| Compound | Symmetry | System | Method | Remark | Result | experimental value |
|---|---|---|---|---|---|---|
| CaBi3 | Pm-3m | - | DFT-PBEsol | - | B0 51 GPa | - |
| ordered W0.25Mo0.75Te2 | Imm2 | -1% equibiaxial strain in (010) | rev-vdW-DF2 | - | hole effective mass (harmonic mean over directions) 0.663 m0; ⟨σ∥⟩ (tension positive) -1.560 GPa | - |
| Pb3SnSe4 | P4/mmm | +0.8% uniaxial strain along [110] | GFN1-xTB (tight binding) | - | atomic volume 25.2 Å3/atom | - |
| InNbS2Se2 | P3m1 | - | DFT-PBE | - | near-Fermi-level density of states (DOS, window half-width ≈ 0.2 eV) 0.886 states/eV per atom | - |
| Ta3Mo | P4/mmm | -0.75% biaxial strain in the (001) plane | PET-OMAD-S (machine-learned potential) | without LO-TO splitting | highest phonon wavenumber at q = 0 (without LO–TO splitting) 209 1/cm | - |
| KNaNiF4 | Fmm2 | -2% equibiaxial strain in (110) | DFT-PBE | - | largest atomic spin magnetic moment 1.579 μB; ΔE vs. the undeformed cell 3.664 meV atom⁻¹; ⟨σ∥⟩ (tension positive) -1.776 GPa | - |
| SrScGeH | P3m1 | in the SrAlGeH lattice | PET-OMat-S+D3(BJ) (machine-learned potential) | - | C11 118.2 GPa; C12 80.83 GPa; C13 79.50 GPa; C33 -1.66 GPa; C44 42.91 GPa | - |
| ordered CuGa0.5Al0.5O2 | P2/m | - | DFT-PBE | - | atomic volume 10.8 Å3/atom | - |
| WCo2Cu | P3m1 | - | DFT-r2SCAN | - | near-Fermi-level density of states (DOS, window half-width ≈ 0.2 eV) 0.856 states/eV per atom; ⟨vF⟩ 3.122 10⁵ m/s; spin polarization ratio near the Fermi energy -44.17 %; largest atomic spin magnetic moment 1.987 μB | - |
| Ti3NiSi4 | Pmc21 | - | DFT-PBE | - | maximum first-shell bond length around silicon 2.793 angstrom | - |
| YSc4Al2N7 | I4mm | - | DFT (LDA) | doubtful: it includes the strain energy of another functional's geometry | heat of formation -1.97 eV/atom | - |
| ordered GaP0.5As0.5 | P3m1 | -3% (10-10) biaxial strain, out-of-plane dimension fixed | PET-OMat-S (machine-learned potential) | without LO-TO splitting | highest phonon wavenumber at q = 0 (without LO–TO splitting) 363 1/cm | - |
| Ti2Ga | P63/mmc | [11-20] axis strained uniaxially by +2% | DFT-PBE | - | atomic volume 16.3 Å3/atom | unstrained Ti2Ga (P63/mmc): volume = 16.15 Å³/atom (diffraction) |
| ScAlO3 | Imma | - | DFT-r2SCAN | - | atomic volume 9.5 Å3/atom | ScAlO3 (Pnma): volume = 9.30 Å³/atom (283 K, diffraction) |
| HfWO4 | Pc | [001] axis strained uniaxially by +3% | DFT-r2SCAN | - | near-Fermi-level density of states (DOS, window half-width ≈ 0.4 eV) 0.338 states/eV per atom | - |
| BaMoO3 | Pm-3m | pressure: 20 GPa | LAK | - | near-Fermi-level density of states (DOS, window half-width ≈ 0.2 eV) 0.357 states/eV per atom | - |